First-principles data

1. NiGaF6 (R-3), no spin: DFT (PBEsol) V/N 11.3 Å³/atom
2. HfRh (P4/mmm, No. 123), lattice parameters set to TiRh values: LAK near-Fermi-level density of states (DOS, window half-width ≈ 0.2 eV) 0.723 states/eV per atom, mean carrier speed at the Fermi energy 5.600 10⁵ m/s
3. PtCuAsO (P4/nmm, No. 129): DFT (PBEsol) (remark: doubtful) near-Fermi-level density of states (DOS, window half-width ≈ 0.2 eV) 0.475 states/eV per atom
4. Y8ON (C2, No. 5): vdW-DF2 near-Fermi-level density of states (DOS, window half-width ≈ 0.2 eV) 1.277 states/eV per atom
5. In4Al2Sb3As3 (P-4m2, No. 115), (001) in-plane biaxial strain of +2.4%: DFT (PBEsol) energy relative to the unstrained structure 7.151 meV per atom, half-trace of the in-plane stress tensor (compression negative) 1.559 GPa
6. BaCuZnGe2 (I-4m2, No. 119): DFT (r2SCAN) near-Fermi-level density of states (DOS, window half-width ≈ 0.2 eV) 0.299 states/eV per atom, modulus of rigidity (Hill average) 42.56 GPa, Hill-averaged Young's modulus 105.1 GPa, elastic constant C11 123.4 GPa, elastic constant C12 35.72 GPa, elastic constant C13 45.59 GPa
7. La2Te2S (R-3m, No. 166), (0001) in-plane biaxial strain of +1.5%: rev-vdW-DF2 average electron effective mass 0.59 m_0
8. SnGeO3 (R-3), +1% uniaxial strain along [11-20]: rev-vdW-DF2 theoretical band gap Eg 2.25 eV
9. FeSb2O6 (P-31c, No. 163): rMGGAC theoretical band gap Eg 0.00 eV
10. BaSrCa2Zn4Sn4 (C2/m): DFT (PBEsol) heat of formation -0.54 eV per atom
11. Ni2CuAgIn2 (Amm2): MACE-MPA-0 (machine-learned potential) heat of formation 0.01 eV per atom
12. chalcopyrite CuBSe2, (100) in-plane biaxial strain of +1%: DFT (LDA) V/N 16.3 Å³/atom
13. C6H12N2S4 (P-1): r²SCAN+D3(BJ) V/N 10.3 Å³/atom
14. Ti5Ta (P-62m), -1.2% uniaxial strain along [0001]: DFT (r2SCAN) mean ε_trans 0.346 %
15. L10-ordered FeAu: r²SCAN+rVV10 near-Fermi-level density of states (DOS, window half-width ≈ 0.2 eV) 0.556 states/eV per atom, mean carrier speed at the Fermi energy 5.127 10⁵ m/s, electron spin polarization in an energy window around EF -56.76 %, maximum site-projected spin moment 3.186 μB; vs experiment: FeAu (P4/mmm): ordered moment 2.5 μB (film, for Fe)
16. BeHgZn3Se5 (C222, No. 21), C2-ordered, unlike-pair fraction 40%: hybrid DFT (HSE06) heat of formation -0.73 eV per atom